Experimentally, AlN (P63mc) has a volume of 10.43 Å³/atom (diffraction). According to PBEsol, 3C-aluminium nitride has a volume per atom of 11 Å^3/atom.

At the PET-MAD-S 1.6 (machine-learned potential) level, tetragonal TiRuIrAl in P4mm, no. 99 shows a volume per atom of 14 Å^3/atom.

At the r²SCAN+D3(BJ) level, AlBN2 in P-4m2 shows a highest Gamma-point phonon wavenumber of the calculated cell of 959.5 cm^-1.

At the PBE level, the (10-10) facet of wurtzite boron monophosphide (8.3 Å film) shows an electron affinity (EA) of 4.4 eV.

In the lab, KYS2 (R-3m) shows an optical gap of 4.01 eV (at room temperature, from photoluminescence excitation spectra, on an Eu-doped single crystal). At the HSE06 level, the (11-20) surface of KYS2 in R-3m (10.1 Å film) shows a calculated bandgap energy of 3.0 eV.

At the PET-OMat-S (machine-learned potential) level, Hf2TiMoC4 in C2/m shows a K0 of 261 GPa.

At the LDA level, a neutral vacant Li site (2-fold site) in orthorhombic LiH2OBr in Cmcm, no. 63 (40-atom cell) (remark: doubtful: the moment doesn't fit the electron count, so bands are partly filled on this k-mesh) shows a total magnetic moment per cell of 0.630 μB and a maximum spin magnetic moment on a single atom of 0.060 μB.

According to r²SCAN, a neutral Si-on-Co antisite (6-fold site) in Zr4Co7Si6 in Im-3m (34-atom cell, from the pure elements) has an energy of formation of 2.9 eV.

According to SCAN, spinel cadmium iron oxide has a maximum spin magnetic moment on a single atom of 4.162 μB.

According to r²SCAN, Zn-site Ga (site 5 of 7) in rhombohedral Zn7S4Se2Te in R3m, no. 160 (1 in 21) has a ΔE_sub of 1.8 eV.

At the LDA level, the (10-10) facet of hcp palladium (9.4 Å film) (remark: doubtful: the cells may differ in a second way, such as a distortion that only some of them made, so their differences needn't come from the stated change) shows a density of states within about 0.2 eV of the Fermi energy of 1.722 states/eV per atom.

According to r²SCAN, zircon-type hafnium(IV) silicate has a calculated Eg^dir of 6.144 eV.